[MACE-MPA-0 (machine-learned potential)] NaNO2 [Imm2]: V/N = 14.0 Å³ per atom; vs lab value: volume = 13.92 Å³/atom (diffraction)
[AM05] ordered Zr0.5Ti0.5O [P321]: V/N = 11.4 Å³ per atom
[r2SCAN meta-GGA] Y2PtGa3 [Cm]: V/N = 19.8 Å³ per atom
[LDA+U] Zn2SiO4 [I-42m]: V/N = 11.1 Å³ per atom; vs lab value: Zn2SiO4 (R-3): volume = 12.46 Å³/atom (diffraction)
[DFT (PBEsol)] pyrite-type RuS2 [Pa-3], external pressure of 6 GPa: V/N = 14.1 Å³ per atom; vs lab value: RuS2 (Pa-3) at ambient pressure: volume = 14.72 Å³/atom (diffraction)
[r2SCAN meta-GGA] KBrF2 [R-3m]: V/N = 23.8 Å³ per atom
[DFT (PBEsol)] BaCaGa [I4mm]: V/N = 34.0 Å³ per atom
[r2SCAN meta-GGA] HfTa3N4 [Pmmm]: V/N = 10.9 Å³ per atom
[DFT (PBEsol)] RbLiBr2 [Immm], at 4.5 GPa: V/N = 25.6 Å³ per atom; vs lab value: RbLiBr2 (Cmcm) at ambient pressure: volume = 31.56 Å³/atom (diffraction)
[DFT (PBEsol)] HfNbF6 [Fm-3m] (remark: doubtful: a missing or small moment may come from starting with too little spin, or none): V/N = 17.6 Å³ per atom
[DFT (PBEsol)] ordered Ba2SiSe0.5S3.5 [P1]: V/N = 26.4 Å³ per atom
[HSE06 hybrid DFT] MgHgZnSe3 [P3m1], (11-20)-plane biaxial strain: -3%: V/N = 25.4 Å³ per atom
[r²SCAN+SOC] ordered WGe0.25Si1.75 [P4mm]: V/N = 13.6 Å³ per atom
[r2SCAN meta-GGA] HgSc4As4S [R3m]: V/N = 27.9 Å³ per atom
[r2SCAN meta-GGA] CGe3 [P-4m2]: V/N = 16.9 Å³ per atom
[DFT (PBEsol)] InGa3AsSb3 [Cm], at 1.5 GPa: V/N = 22.2 Å³ per atom
[r2SCAN meta-GGA] CuIn2PSe2 [I-4m2]: V/N = 25.0 Å³ per atom
[DFT (PBEsol)] Zr2N2O [I4/mmm], (001)-plane biaxial strain: +1.6%: V/N = 17.8 Å³ per atom
[PET-OMAD-S (machine-learned potential)] hcp Au: V/N = 17.0 Å³ per atom; vs lab value: volume = 17.77 Å³/atom (diffraction)
[B1WC] Na3HF2 [P-3m1]: V/N = 12.7 Å³ per atom
[DFT-LDA] In4N2PSb [P3m1], (0001)-plane biaxial strain: -3%: V/N = 20.7 Å³ per atom
[PET-OMat-S (machine-learned potential)] SnAu2InSb2 [P-4m2]: V/N = 26.3 Å³ per atom
[r²SCAN+SOC] Ti2Ru3AgAl2 [I-4m2]: V/N = 14.3 Å³ per atom
[PET-MAD-S 1.6 (machine-learned potential)] YZrAs2 [C2/m]: V/N = 22.3 Å³ per atom
[BEEF-vdW] BaAg2SiSTe3 [Cm]: V/N = 31.7 Å³ per atom
[r2SCAN meta-GGA] PbO2 [Pnnm], at 1.5 GPa: V/N = 14.0 Å³ per atom; vs lab value: PbO2 (P42/mnm) at ambient pressure: volume = 13.88 Å³/atom (diffraction)
[r2SCAN meta-GGA] NiAuAl2 [P3m1]: V/N = 14.7 Å³ per atom
[PET-OMat-S (machine-learned potential)] InCu [Cmcm]: V/N = 18.0 Å³ per atom
[r2SCAN meta-GGA] Cu2CdSnS2Se2 [C2]: V/N = 22.8 Å³ per atom
[r²SCAN+rVV10] ordered Mg0.5Cd0.5S0.5Se0.5 [Pmm2]: V/N = 25.4 Å³ per atom
[WC] ordered CaS0.75Se0.25 [P4/mmm], external pressure of 1 GPa: V/N = 22.8 Å³ per atom
[r2SCAN meta-GGA] KGaGeSeS3 [P1]: V/N = 26.9 Å³ per atom